DFT results

Compound & Space group & Theory & Remark & Result & observed \\
\hline
TiO$_{2}$(112) (I4$_{1}$/amd) on cubic Cu$_{3}$TaS$_{4}$(100) & - & r²SCAN+rVV10 & - & minimum distance across the interface d$_{min}$ 1.88 Å & - \\
orthorhombic Mg$_{2}$Ir$_{2}$B & Immm & DFT-PBEsol & - & bulk modulus B 150 GPa & - \\
IrPt on amorphous HfSiO4 & - & DFT-r2SCAN & a learned potential made the glass; this method failed a lab check: effective work function on HfO₂ & EWF 5.34 eV & - \\
In$_{0.375}$Al$_{0.625}$P$_{0.9375}$Sb$_{0.0625}$/Zn$_{0.6875}$Mg$_{0.3125}$S$_{0.125}$Se$_{0.875}$ heterojunction on GaAs(110) & - & HSE06 with spin–orbit coupling & - & VBM of the first layer relative to the second layer 0.776 eV; calculated bandgap of the first layer 1.91 eV; calculated bandgap of the second layer 2.68 eV & - \\
a-Y$_{0.6}$Ge$_{0.4}$O$_{1.7}$/4H-SiC interface & - & r²SCAN with hybrid band edges & a learned potential made the glass & VBM of the semiconductor relative to the insulator 2.20 eV & - \\
CaSnO3 & Pnma & DFT-r2SCAN & - & G 89 GPa; modulus of elasticity in tension 227 GPa & shear modulus = 89.3 GPa (powder, ultrasonic interferometry) \\
triclinic WTe$_{3}$O$_{12}$ & P-1 & r²SCAN+rVV10 & - & density 6.81 g/cm3; energy above the lowest-energy combination of other phases 10 meV atom⁻¹; crystal binding energy relative to isolated atoms 4.46 eV atom⁻¹ & - \\
cubic NaF(100)/cubic PbS(100) heterojunction, fit 2 & - & r²SCAN+rVV10 with HSE06 band edges & - & VBM of the film relative to the substrate -4.54 eV; CBM of the film relative to the substrate 3.86 eV & - \\
a-ZrO$_{2}$ covered by Pt$_{3}$Au & - & DFT-r2SCAN & a learned potential made the glass; this method failed a lab check: effective work function on HfO₂ & EWF 5.01 eV & - \\
orthorhombic SrN$_{6}$(001) on orthorhombic Zn$_{2}$SnO$_{4}$(001) [spinel (100)] & - & r²SCAN+rVV10 & - & minimum distance across the interface d$_{min}$ 1.99 Å & - \\
tetragonal ZnGeP$_{2}$(100) on α-CdP$_{2}$(100) & - & r²SCAN+rVV10 & - & work of separation (WoS) 1.11 J m⁻²; minimum distance across the interface d$_{min}$ 2.29 Å; interfacial dipole 0.0262 eV & - \\
trigonal Ta$_{2}$C(10-10) on 4H SiC(10-10), fit 3 & - & r²SCAN+rVV10 with HSE06 band edges & this method failed a lab check: a barrier's change between two metals on one substrate & Φ$_{Bn}$ 1.59 eV; Φ$_{Bp}$ 1.55 eV & - \\
CsCl-type NdCd(100) on cubic BaO(100), fit 2 & - & r²SCAN+rVV10 with HSE06 band edges & this method failed a lab check: a barrier's change between two metals on one substrate; 4f levels left out & Φ$_{Bn}$ 0.226 eV; Φ$_{Bp}$ 3.00 eV & - \\
cubic SrF$_{2}$(110)/hexagonal WS$_{2}$(0001) heterojunction, fit 2 & - & r²SCAN+rVV10 with HSE06 band edges & - & VBM of the film relative to the substrate -3.21 eV; CBM of the film relative to the substrate 4.36 eV & - \\
cubic Rb$_{2}$PbCl$_{6}$(111)/cubic Cs$_{2}$SnCl$_{6}$(111) heterojunction & - & r²SCAN+rVV10 with HSE06 band edges & - & VBM of the film relative to the substrate 0.103 eV; CBM of the film relative to the substrate -1.54 eV & - \\
cubic Ba$_{3}$SnO(100) on rock-salt LiF(100) & - & r²SCAN+rVV10 & - & minimum distance across the interface d$_{min}$ 2.95 Å; interfacial dipole 0.362 eV & - \\
monoclinic Ti$_{14}$Sn$_{2}$O$_{3}$ & C2/m & DFT-r2SCAN & the crystal is unstable & energy liberated by reaction with solid Al 1.13 eV per Al atom & - \\
monoclinic BiMg$_{9}$In$_{15}$Sn$_{7}$N$_{32}$ & Cm & DFT-r2SCAN & - & net magnetic moment μ 0.00 μ_B/atom & - \\
cubic Y$_{2}$Ti$_{2}$O$_{7}$(110)/pyrochlore Lu$_{2}$Sn$_{2}$O$_{7}$(110) heterojunction & - & r²SCAN+rVV10 with HSE06 band edges & - & VBM of the film relative to the substrate -0.175 eV; CBM of the film relative to the substrate -0.125 eV & - \\
rhombohedral LaAlO$_{3}$(10-14) on rhombohedral BiAlO$_{3}$(11-20) & - & r²SCAN+rVV10 & - & minimum distance across the interface d$_{min}$ 1.87 Å & - \\
cubic BaF$_{2}$(110) on orthorhombic CaBr$_{2}$(110) & - & r²SCAN+rVV10 & - & work of separation (WoS) 0.641 J m⁻²; minimum distance across the interface d$_{min}$ 2.13 Å; interfacial dipole -2.34 eV & - \\
monoclinic ScNbO$_{4}$(110)/cubic Lu$_{2}$O$_{3}$(110) heterojunction & - & r²SCAN+rVV10 with HSE06 band edges & - & VBM of the film relative to the substrate -0.219 eV; CBM of the film relative to the substrate -0.799 eV & - \\
Y$_{2}$SiO$_{5}$(001) covered by Pt(001) & - & r²SCAN+rVV10 & - & equilibrium interfacial distance d$_{0}$ 2.11 Å & - \\
tetragonal LaOCl(001)/orthorhombic LaOS(111) heterojunction, fit 2 & - & r²SCAN+rVV10 with HSE06 band edges & - & VBM of the film relative to the substrate -4.10 eV; CBM of the film relative to the substrate -1.01 eV & - \\